Task: estimate the DFT (r2SCAN) result for Th2Si(P2O7)3 in P-1, triclinic.
Answer: magnetization M 0.00 μB/atom

Q: What does r²SCAN+rVV10 give for NaCrTe2 (sodium chromium telluride) in P-3m1, trigonal (remark: the magnetic order is undecided)?
A: The magnetization M is 0.00 μB/atom.
As measured, it has a saturation moment per atom of 0.65 μB (single crystal, in a saturating field, 2 K, SQUID magnetometry).

Task: estimate the DFT (r2SCAN) result for LaGaSiO in P4/nmm, tetragonal.
Answer: magnetization M 0.00 μB/atom

Task: estimate the DFT (PBEsol) result for intermetallic LaTh2 in P4/nmm, tetragonal.
Answer: magnetization M 0.00 μB/atom

Q: What does DFT (r2SCAN) give for intermetallic YCu5Sn in Pnma, orthorhombic?
A: The magnetization M is 0.00 μB/atom.

Task: estimate the DFT (PBE) result for VRuSi (vanadium ruthenium silicide) in Pnma, orthorhombic.
Answer: magnetization M 0.00 μB/atom

Task: estimate the r²SCAN+rVV10 result for Na2ThF6 in P321.
Answer: magnetization M 0.00 μB/atom

Task: estimate the r²SCAN+rVV10 result for shannonite Pb2O(CO3).
Answer: magnetization M 0.00 μB/atom

Q: What does r²SCAN+rVV10 give for intermetallic LiLaSn2 in Cmcm, orthorhombic?
A: The magnetization M is 0.00 μB/atom.

Q: What does DFT (r2SCAN) give for SrOsB4 (strontium osmium boride) in Cmmm, orthorhombic (remark: the magnetic order is undecided)?
A: The magnetization M is 0.00 μB/atom.

Task: estimate the rev-vdW-DF2 result for CdGa2I8 (cadmium gallium iodide) in P-3, trigonal.
Answer: magnetization M 0.00 μB/atom

Task: estimate the DFT (r2SCAN) result for intermetallic TlSnBi in Imm2, orthorhombic.
Answer: magnetization M 0.00 μB/atom

Q: What does DFT (r2SCAN) give for LuScS2 (lutetium scandium sulfide) in P-3m1, trigonal?
A: The magnetization M is 0.00 μB/atom.

Q: What does DFT (PBEsol) give for CsFe2As2 (cesium iron arsenide) in I4/mmm, tetragonal?
A: The magnetization M is 0.00 μB/atom.

Q: What does r²SCAN+rVV10 give for CrSI in F-43m, cubic?
A: The magnetization M is 1.00 μB/atom.

Q: What does hybrid DFT (HSE06) give for CsAsS2 in C2/m?
A: The magnetization M is 0.00 μB/atom.

Q: What does DFT (r2SCAN) give for Ru2Os3AlB4 in Pmmm?
A: The magnetization M is 0.00 μB/atom.

Q: What does r²SCAN+U give for Ni2MnGeO6 in R3, rhombohedral?
A: The magnetization M is 0.10 μB/atom.

Task: estimate the r²SCAN+rVV10 result for intermetallic NbMo2Al in Ama2, orthorhombic.
Answer: magnetization M 0.00 μB/atom

Task: estimate the vdW-DF-cx result for KBaTeBr in P3m1, trigonal.
Answer: magnetization M 0.00 μB/atom

Q: What does DFT (r2SCAN) give for CaGa2S4 (calcium gallium sulfide) in Fddd, orthorhombic?
A: The magnetization M is 0.00 μB/atom.

Q: What does DFT (r2SCAN) give for KAlTiO4 (potassium aluminum titanium oxide) in I-4, tetragonal?
A: The magnetization M is 0.00 μB/atom.

Q: What does r²SCANh give for Cs2K2Nb4S11 in C2?
A: The magnetization M is 0.00 μB/atom.

Q: What does DFT (r2SCAN) give for NaLa2TaO6 (sodium lanthanum tantalum oxide) in P2_1/c, monoclinic?
A: The magnetization M is 0.00 μB/atom.

Task: estimate the hybrid DFT (HSE06) result for HBr in Cmc2_1, orthorhombic.
Answer: magnetization M 0.00 μB/atom

Task: estimate the DFT (r2SCAN) result for Ta2O5 in I-4.
Answer: magnetization M 0.00 μB/atom

Q: What does vdW-DF3-opt2 give for LiWN2H3 in P-6m2?
A: The magnetization M is 0.00 μB/atom.

Task: estimate the DFT (r2SCAN) result for LiTbMo2O8 in C2 (remark: 4f moments left out).
Answer: magnetization M 0.00 μB/atom

Q: What does HSE06+D3 give for LuTeI in Pmmn, orthorhombic?
A: The magnetization M is 0.00 μB/atom.

Q: What does DFT (r2SCAN) give for KAl(CN2)2 in I-42d?
A: The magnetization M is 0.00 μB/atom.

Task: estimate the r²SCAN+rVV10 result for HfS3 (hafnium sulfide) in P2_1/m, monoclinic.
Answer: magnetization M 0.00 μB/atom

Q: What does r²SCAN+D4 give for CuSiSe2Cl in Pmn21?
A: The magnetization M is 0.00 μB/atom.